Calculated properties

In experiments on Ho3GaS6 (Cmc21), the band gap is 3.03 eV (powder, optical absorption edge).
Q: What does DFT-HSE06 give for Ho$_3$GaS$_6$ (Cmc2$_1$) (remark: 4f levels left out)?
A: The calculated VBM–CBM gap is 3.02 eV.

Q: What does r²SCANh give for Bi$_{17}$Sc$_6$GaO$_{36}$ (P1)?
A: The calculated VBM–CBM gap is 3.35 eV.

Q: What does HSEsol give for Ag$_8$Mg$_{16}$InGa$_7$Te$_{32}$ (I$\bar{4}$2m)?
A: The calculated VBM–CBM gap is 2.10 eV.

Q: What does DFT-PBEsol give for BaTh31 (Pm-3m)?
A: The calculated VBM–CBM gap is 0.00 eV.

Task: estimate the DFT-r2SCAN result for orthorhombic Y2TiO5 (Pnma).
Answer: calculated VBM–CBM gap 3.85 eV

Q: What does HSE06+D3 give for BaPbI4 (C2/m)?
A: The calculated VBM–CBM gap is 3.28 eV.

Task: estimate the DFT-HSE06 result for AcN$_2$ (C2/c).
Answer: calculated VBM–CBM gap 0.00 eV

Task: estimate the DD-r²SCANH result for ErSm₃O₆ (No. 148) (remark: 4f levels left out).
Answer: calculated VBM–CBM gap 6.65 eV

Task: estimate the DFT-r2SCAN result for Zr$_2$Ni$_7$ (C2/m).
Answer: calculated VBM–CBM gap 0.00 eV

Task: estimate the HSE06+D3 result for Bi$_{10}$Se$_3$ (R$\bar{3}$m).
Answer: calculated VBM–CBM gap 0.00 eV

Task: estimate the r²SCAN+U result for CaZnGeO4 (Pnma).
Answer: calculated VBM–CBM gap 3.21 eV

Task: estimate the DFT-r2SCAN result for Sc$_6$IrO$_{12}$ (R$\bar{3}$).
Answer: calculated VBM–CBM gap 0.95 eV

Task: estimate the r²SCAN+rVV10 result for SmMoO$_4$Br (C2/m) (remark: 4f levels left out).
Answer: calculated VBM–CBM gap 2.04 eV

Task: estimate the DFT-HSE06 result for LiGe3AsTe5 (R3m).
Answer: calculated VBM–CBM gap 0.85 eV

Task: estimate the DFT-HSE06 result for CuAuS (Cmcm).
Answer: calculated VBM–CBM gap 1.60 eV

Q: What does DFT-HSE06 give for CsRuS2 (C2/c)?
A: The calculated VBM–CBM gap is 1.15 eV.